Simulation summary

As measured, LuMoO4Cl (P-1) has a = 5.914, c = 6.814 Å (on the paper's own axes).
Q: What does hybrid DFT (HSE06) give for LuMoO4Cl (P-1)?
A: The cell length a is 5.922 angstrom, the lattice parameter b is 6.444 angstrom, the cell parameter along the c axis is 6.896 angstrom, the ρ_calc is 5.190 g/cc, the average nearest-neighbor distance is 1.952 angstrom and the minimum nearest-neighbour distance is 1.733 angstrom.

Task: estimate the DFT (r2SCAN) result for Ge substituting for Sn in HfSnO4 (P-421m) (1 in 4).
Answer: cell length a 4.758 angstrom, cell parameter along the c axis 6.357 angstrom, average distance from the dopant site to its 6 nearest neighbors 1.937 angstrom and relative change in volume per atom -2.941 %

Task: estimate the DFT (r2SCAN) result for V substituting for Zr (site 2 of 2) in Lu4Zr3O12 (P-1) (1 in 6).
Answer: cell length a 6.209 angstrom, lattice parameter b 6.270 angstrom, cell parameter along the c axis 6.415 angstrom, average distance from the dopant site to its 6 nearest neighbors 1.997 angstrom and relative change in volume per atom -1.440 %

Q: What does DFT (r2SCAN) give for the Ir-Rh compound Ir5Rh3 (No. 65)?
A: The cell length a is 7.653 angstrom, the lattice parameter b is 7.664 angstrom and the cell parameter along the c axis is 3.822 angstrom.

Task: estimate the r2SCAN+D3(BJ) result for Cl replacing S (Cl_{S}) (site 3 of 4) in WSnS4 (tungsten tin sulfide) (No. 164) (1 in 24).
Answer: cell length a 3.379 angstrom, cell parameter along the c axis 24.54 angstrom, average distance from the dopant site to its 3 nearest neighbors 2.550 angstrom and relative change in volume per atom 0.426 %

Q: What does r2SCAN+rVV10 give for Nb substituting for W in WMo2VTe8 (P-6m2) (1 in 4)?
A: The cell length a is 3.565 angstrom, the cell parameter along the c axis is 28.18 angstrom, the average distance from the dopant site to its 6 nearest neighbors is 2.778 angstrom and the relative change in volume per atom is 0.299 %.

Q: What does DFT-PBEsol give for Si substituting for Ga in TiCoPtGa (R3m) (1 in 8)?
A: The cell length a is 4.255 angstrom, the cell parameter along the c axis is 10.40 angstrom, the average distance from the dopant site to its 8 nearest neighbors is 2.530 angstrom and the relative change in volume per atom is -0.324 %.

In experiments on LaS (Fm-3m), a = 5.854 Å (cubic) and the density is 5.75 g/cm³ (293 K).
Q: What does DFT (r2SCAN) give for rock-salt LaS?
A: The cell length a is 5.889 angstrom, the ρ_calc is 5.561 g/cc, the average nearest-neighbor distance is 2.944 angstrom and the average distance from S to its 6 nearest neighbors is 2.944 angstrom.

Q: What does DFT (r2SCAN) give for Ni replacing Ge (Ni_{Ge}) in chalcopyrite ZnGeAs2 (No. 122) (1 in 8)?
A: The cell length a is 5.669 angstrom, the cell parameter along the c axis is 11.04 angstrom, the average distance from the dopant site to its 4 nearest neighbors is 2.282 angstrom and the relative change in volume per atom is -1.542 %.

Q: What does DFT (r2SCAN) give for K replacing Y (K_{Y}) (15-fold site) in Mn5Si3-type Y5Si3 (1 in 20)?
A: The cell length a is 8.461 angstrom, the cell parameter along the c axis is 6.481 angstrom, the average distance from the dopant site to its 15 nearest neighbors is 3.587 angstrom and the relative change in volume per atom is 1.477 %.

Q: What does DFT (r2SCAN) give for Bi substituting for Mg in AlB2-type MgB2 (P6/mmm) (6.25% Bi)?
A: The cell length a is 3.087 angstrom, the cell parameter along the c axis is 3.558 angstrom, the average distance from the dopant site to its 12 nearest neighbors is 2.607 angstrom and the relative change in volume per atom is 2.473 %.

Task: estimate the DFT (r2SCAN) result for AuCu (Pmma).
Answer: cell length a 4.493 angstrom, lattice parameter b 2.833 angstrom and cell parameter along the c axis 4.568 angstrom